DFT results

* orthorhombic Pd₃Te₂ (Cmcm), axes a < c < b: r²SCAN lattice constant a 3.896 angstrom, cell length b 12.812 angstrom, unit-cell edge length c 7.949 angstrom
* zinc blende Al₀.₇₅Sc₀.₂₅N doped with 4.17% Gd on the cation sites, stress-free, one quasi-random Al34Sc12Gd2N48 cell: r²SCAN+rVV10 (remark: not checked against measurements) a 4.529 angstrom
* zinc blende AlN with O on 6.25% of the anion sites and compensating vacancies on 2.08% of the cation sites, stress-free, Al47N45O3 cell: r²SCAN (remark: not checked against measurements) a 4.367 angstrom
* (Li, Ga) co-doped layered hexagonal ZnO with 4.17% Li and 4.17% Ga on the cation sites, layers held flat, stress-free, one quasi-random Zn44Li2Ga2O48 cell: r²SCAN+rVV10 (remark: not checked against measurements) a 3.406 angstrom, unit-cell edge c 4.431 angstrom
* zinc blende AlN doped with 25% Er on the cation sites, stress-free, one quasi-random Al36Er12N48 cell: r²SCAN (remark: not checked against measurements) a 4.576 angstrom
* Pca2₁ Hf₀.₅Zr₀.₅O₂ with 6.25% Ge on the cation sites, (001) film at -3% biaxial strain, one quasi-random Hf15Zr15Ge2O64 cell: r²SCAN+rVV10 (remark: not checked against measurements) a 5.119 angstrom, b-axis lattice constant 4.867 angstrom, unit-cell edge c 5.162 angstrom
* orthorhombic AuTe₂Cl (Cmcm), axes a < c < b: r²SCAN (remark: without dispersion, so weakly bound layers or chains may lie too far apart) lattice constant a 4.063 angstrom, cell length b 12.204 angstrom, unit-cell edge length c 8.883 angstrom [measured: a = 4.02, b = 11.867, c = 8.773 Å (diffraction, on the paper's own axes)]
* GaN with 33.3% cation-site In doping in the layered-hexagonal (h-BN-type) phase, layers held planar, clamped to the wurtzite phase's (0001) plane at -1% biaxial strain, one quasi-random Ga32In16N48 cell: r²SCAN+rVV10 (remark: not checked against measurements) a 3.262 angstrom, unit-cell edge c 5.437 angstrom
* hexagonal ScAgSn (P-62m): r²SCAN lattice constant a 7.156 angstrom, unit-cell edge length c 4.325 angstrom [measured: a = 7.082, c = 4.339 Å (293 K, diffraction)]
* wurtzite AlN with Mg on 25% of the cation sites and Ta on 12.5% of the cation sites, (0001) film at -2% biaxial strain, one quasi-random Al30Mg12Ta6N48 cell: GGA-PBEsol (remark: not checked against measurements) a 3.162 angstrom, unit-cell edge c 5.149 angstrom
* a random fcc Ag0.833Mg0.167 alloy: r²SCAN a 4.118 angstrom, mean Ag-Ag bond length 2.915 angstrom, average Ag-Mg bond length 2.893 angstrom, mean Mg-Mg bond length 3.085 angstrom
* wurtzite-type AlN with lutetium substituted on 33.3% of the cation sites, (0001) film at -2% biaxial strain, one quasi-random Al32Lu16N48 cell: r²SCAN (remark: not checked against measurements) a 3.249 angstrom, unit-cell edge c 5.232 angstrom
* polar o-phase of HfO₂ (Pca2₁), (011) film at +3% biaxial strain: r²SCAN+rVV10 (remark: not checked against measurements) a 5.388 angstrom, b-axis lattice constant 5.032 angstrom, unit-cell edge c 5.077 angstrom
* B1-phase Al₀.₆₇Sc₀.₃₃N with In occupying 2.08% of cation sites, stress-free, one quasi-random Al31Sc16InN48 cell: r²SCAN (remark: not checked against measurements) a 4.234 angstrom
* B-alloyed layered hexagonal AlN (buckling fixed at zero) with an overall B cation fraction of 16.7% and doped and undoped layers alternating along the c axis, stress-free, Al40B8N48 cell: r²SCAN (remark: not checked against measurements) a 3.204 angstrom, unit-cell edge c 4.238 angstrom
* wurtzite Al0.75Sc0.25N with As on 2.08% of the anion sites, stress-free, one quasi-random Al36Sc12N47As cell: HSE06 (remark: not checked against measurements) a 3.243 angstrom, unit-cell edge c 5.008 angstrom